{"formula": "CaBi2O6", "sg": "P-31m, trigonal", "xc": "LC-ωPBE+SOC", "calculated E_g [eV]": 7.89}
{"formula": "ZrCuGe2", "sg": "P4/nmm, tetragonal", "xc": "mBEEF", "calculated E_g [eV]": 0.00}
{"formula": "InGaAs2", "sg": "P3m1", "xc": "TASK", "calculated E_g [eV]": 0.65, "expt.": "Ga0.5In0.5As (alloy): band gap = 0.8 eV (polycrystal, 100 K, direct, n = 5e16 to 2.5e18 cm-3, photoconductivity)"}
{"formula": "Ag2GeS3", "sg": "Cc", "case": "-0.5% biaxial strain in the (010) plane", "xc": "hybrid DFT (HSE06)", "calculated E_g [eV]": 1.60, "expt.": "Ag2GeS3 (Cmc21): optical gap = 2.04 eV (extrapolated as for an indirect gap, at an unstated temperature, by diffuse reflectance, on a polycrystalline sample)"}
{"formula": "Pb2HfTiO6", "sg": "Cm, monoclinic", "xc": "DD-RSH-CAM", "calculated E_g [eV]": 3.50}
{"formula": "TlAlS2", "sg": "I-4m2, tetragonal", "xc": "DSH", "calculated E_g [eV]": 2.50}
{"formula": "Zr2AlSiGe", "sg": "Imm2, orthorhombic", "xc": "DFT (r2SCAN)", "calculated E_g [eV]": 0.00}
{"formula": "HfTi3Mo2Pt2", "sg": "I4mm, tetragonal", "xc": "hybrid DFT (HSE06)", "calculated E_g [eV]": 0.00}
{"formula": "Hf3Sb2", "sg": "R-3m, rhombohedral", "xc": "hybrid DFT (HSE06)", "calculated E_g [eV]": 0.00}
{"formula": "RuPt3", "sg": "Pm-3m, cubic", "xc": "r2SCAN+rVV10", "calculated E_g [eV]": 0.00}
{"formula": "SnC", "sg": "P63mc", "xc": "DFT-PBEsol", "calculated E_g [eV]": 0.90}
{"formula": "GaAl2N3", "sg": "P3m1, trigonal", "case": "-2% uniaxial strain along [0001]", "xc": "r2SCAN0", "calculated E_g [eV]": 5.45, "expt.": "GaAl2N3 (alloy, P63mc): band gap = 4.87 eV (film, optical transmittance and reflectance)"}
{"formula": "wurtzite CdS", "sg": "P63mc, hexagonal", "case": "+0.5% biaxial strain in the (11-20) plane", "xc": "DFT (LDA)", "calculated E_g [eV]": 0.84, "expt.": "unstrained CdS (P63mc): band gap = 2.45 eV (298 K)"}
{"formula": "Ag2Ga2SeTe3", "sg": "C2, monoclinic", "xc": "hybrid DFT (HSE06)", "calculated E_g [eV]": 1.21}
{"formula": "NbWRu6Si4", "sg": "I4/mmm, tetragonal", "case": "at 4 GPa", "xc": "HISS", "calculated E_g [eV]": 0.00}
{"formula": "Ba2PSbO6", "sg": "Fm-3m, cubic", "xc": "DFT (LDA)", "calculated E_g [eV]": 1.88}
{"formula": "LiCd2AlO4", "sg": "I-42m", "xc": "hybrid DFT (HSE06)", "calculated E_g [eV]": 2.93}
{"formula": "Cs2CoS2F", "sg": "P-3m1, trigonal", "case": "+2.25% uniaxial strain along [0001]", "xc": "DFT-PBEsol", "calculated E_g [eV]": 0.84}
{"formula": "Ga2SbBi", "sg": "P-4m2, tetragonal", "case": "on the lattice of In2SbBi", "xc": "hybrid DFT (HSE06)", "calculated E_g [eV]": 0.00}
{"formula": "LiNbRhIn", "sg": "F-43m", "xc": "HSE12s", "calculated E_g [eV]": 1.11}
{"formula": "RbLiS", "sg": "P-6m2, hexagonal", "case": "on the lattice of RbLiSe", "xc": "revPBE0", "calculated E_g [eV]": 4.04}
{"formula": "Bi2OS2", "sg": "P4/nmm, tetragonal", "case": "-1.5% biaxial strain in the (110) plane", "xc": "HSE06+D3", "calculated E_g [eV]": 1.16, "expt.": "unstrained Bi2OS2 (tetragonal layered, CeOBiS2 type, P4/nmm): band gap = 0.99 eV (powder, diffuse reflectance)"}
{"formula": "Cu2SnTe3", "sg": "Imm2, orthorhombic", "case": "+3% biaxial strain in the (010) plane, other dimensions held", "xc": "hybrid DFT (HSE06)", "remark": "doubtful", "calculated E_g [eV]": 0.20}
{"formula": "Y3GaSe2", "sg": "Immm", "xc": "MS-B86bl", "calculated E_g [eV]": 0.00}
{"formula": "SrIrF6", "sg": "R-3, rhombohedral", "xc": "DFT (r2SCAN)", "remark": "doubtful: it relaxed to a cell whose proportions differ from the given one's by over 8%", "calculated E_g [eV]": 0.48}
{"formula": "PdNi2InSb", "sg": "P3m1, trigonal", "case": "at 10 GPa", "xc": "mBEEF", "calculated E_g [eV]": 0.00}
{"formula": "Al4PAs2Sb", "sg": "R3m, rhombohedral", "case": "+1% uniaxial strain along [0001]", "xc": "PBE0", "calculated E_g [eV]": 1.72}
{"formula": "RbClF", "sg": "I4/mmm, tetragonal", "xc": "hybrid DFT (HSE06)", "calculated E_g [eV]": 4.75}
{"formula": "CsRbK2Se2", "sg": "P4mm, tetragonal", "xc": "DD-RSH-CAM", "calculated E_g [eV]": 3.89}
{"formula": "B2 CoSi", "case": "-1.5% biaxial strain in the (001) plane", "xc": "hybrid DFT (HSE06)", "calculated E_g [eV]": 0.00}
{"formula": "BaSrAg2P2", "sg": "P-3m1, trigonal", "xc": "hybrid DFT (HSE06)", "calculated E_g [eV]": 0.77}
{"formula": "Mg3Ga2O6", "sg": "R3m", "case": "-1.6% biaxial strain in the (0001) plane", "xc": "GW (G₀W₀@HSE06)", "calculated E_g [eV]": 5.36}